Simulation summary

Within r2SCAN, a neutral vacant vanadium site (6-fold site) in Ta2VN3 [P3, #143] (calculated in a cell of 36 atoms) is found to have a density of states within about 0.4 eV of the Fermi energy of 0.212 states/eV per atom.

Within LDA, B substituting for C in Ti2AlC MAX phase [P63/mmc] (1 in 8) (remark: doubtful: it includes the strain energy of another functional's geometry) is found to have a substitutional energy of 1.58 eV.

Experiment gives undoped SrCu2O2 (I41/amd) a band gap of 3.3 eV. A Ba-for-Sr substitution in SrCu2O2 [Fddd, #70] (1/6 substitution) was studied in PBE+D3(BJ), where its calculated max. energy gap near EF equals 1.729 eV and its calculated HOMO-LUMO energy gap ΔEHL equals 1.729 eV.

Within rSCAN, Al substituting for Si (site 1 of 2) in α-Si3N4 [P31c] (1 in 12) (remark: doubtful: it includes the strain energy of another functional's geometry) is found to have a substitutional energy of 1.68 eV.

the (11-20) Li2Mg4CoAu surface [R-3m, #166] (d_slab = 4.5 Å) was studied in WC, where its calculated E_gap equals 0.00 eV.

the (110) zinc-blende SiGe surface (7.9 Å film with H-terminated surfaces) was studied in HSEsol, where its calculated smallest valence-to-conduction band gap at the same k-point equals 1.828 eV.

CuAu-ordered GaAlN2 [P-4m2, #115] was studied in PET-OMat-S (machine-learned potential), where its atomic volume equals 11.2 Å³ per atom.

A neutral vacant Br site in KSn2AsBr2 [P-6m2, #187] (calculated in a cell of 24 atoms) was studied in PBEsol (remark: doubtful: the moment doesn't fit the electron count, so bands are partly filled on this k-mesh), where its total magnetization of the cell equals 0.555 Bohr magnetons and its largest single-site spin moment (m_max) equals 0.048 Bohr magnetons.